Simulation summary

| Compound | Space group | System | Functional | Calculated smallest direct gap [eV] | measured |
|---|---|---|---|---|---|
| zinc-blende GaSb | F-43m | on the lattice of AlSb | HSE06 | 0.205 | unstrained GaSb (sphalerite, F-43m): band gap = 0.68 eV (298 K) |
| Na2Li2OS | R-3m | - | r2SCAN+D3(BJ) | 2.448 | - |
| 21R-carborundum | R3m | -0.75% uniaxial strain along [1-100] | GFN1-xTB (tight binding) | 2.960 | unstrained SiC (3C, F-43m): smallest direct gap = 6.0 eV (298 K) |
| rhombohedral BiGaO3 | R3c | -0.75% biaxial strain in the (0001) plane | HSE06@PBE | 4.622 | - |
| zinc-blende aluminium phosphide | F-43m | +0.8% uniaxial strain along [110] | GW (G0W0@PBE) | 4.069 | unstrained AlP (F-43m): smallest direct gap = 3.62 eV (experimental value from Madelung's handbook) |
| monoclinic LiBiHf2O6 | C2/m | +1.6% biaxial strain in the (001) plane | HSE06@PBE | 4.408 | - |
| monoclinic HfPtS4 | P2/m | -0.8% uniaxial strain along [001] | rev-vdW-DF2 | 0.911 | - |
| trigonal YAgZnP2 | P3m1 | on the lattice of LaAgZnP2 | HSE06@PBE | 1.300 | - |